Computed values

formula, symmetry, system, lab value, theory, remark, result
GaInSSe, -, atomically thin sheet, -, PBEsol, -, calculated smallest direct gap 2.054 eV
WMoS3Se, "Pm, no. 6", -, -, HSE06, -, calculated band gap 1.38 eV
Sr2ZrSnO6, P4/mmm, -, -, HSE06@PBE, -, calculated band gap 4.39 eV
GaN, P63/mmc, -, GaN (P63mc): volume = 11.52 Å³/atom (diffraction), LDA, -, volume 9.4 Å³ per atom
Hf5Co4Ni, P4/mmm, -, -, PET-OMat-S (machine-learned potential), -, volume 15.8 Å³ per atom
CoNi2Mn, P2/m, -, -, SevenNet-l3i5 (machine-learned potential), -, bulk modulus 150 GPa
R8 Ge, R-3, -, "Ge (Fd-3m): volume = 22.64 Å³/atom (298 K, diffraction)", PBE, -, volume 21.6 Å³ per atom
ordered Hf0.75Ti0.25N, "Pm-3m, no. 221", "biaxial ε∥ = -1%, (111) plane", -, r²SCAN, -, "density of states within about 0.2 eV of the Fermi level 0.356 states/eV per atom; energy relative to the unstrained cell 3.616 meV/atom; mean in-plane stress, positive in tension -5.188 GPa"
Sn2AsBr, "Amm2, no. 38", -, -, LDA, -, lowest optical phonon at the zone centre (negative if imaginary) -64.16 cm⁻¹
GeSbSe, Pnna, -, -, PET-OMAD-S+D3(BJ) (machine-learned potential), -, lowest optical phonon at the zone centre (negative if imaginary) 21.10 cm⁻¹
Zn2Cd2S3Se, "P3m1, no. 156", -, -, MACE-MPA-0 (machine-learned potential), -, formation energy -0.69 eV per atom
strontium hafnium lead oxide Sr2HfPbO6, "Pmm2, no. 25", -, -, PBEsol, -, volume 14.5 Å³ per atom
ZnMgSi2O6, "R3, no. 146", -, -, LDA, -, lowest optical phonon at the zone centre (negative if imaginary) 165.9 cm⁻¹; mean electronic relative permittivity 3.440; long-wavelength refractive index (mean over directions) 1.855; birefringence (extraordinary less ordinary index) 0.000
Cd3Mg4O7, Imm2, +1% uniaxial strain along [010], -, WC, -, calculated band gap 1.12 eV
gold aluminum selenide AuAlSe2, -, "atomically thin sheet, ε_biax = +1.5% in plane", -, RPBE, doubtful, electron affinity 4.63 eV
Mn-Cu compound MnCu3, "Cmmm, no. 65", under uniaxial strain of -0.75% in the [010] direction, -, PBEsol, not the ground state, calculated band gap 0.00 eV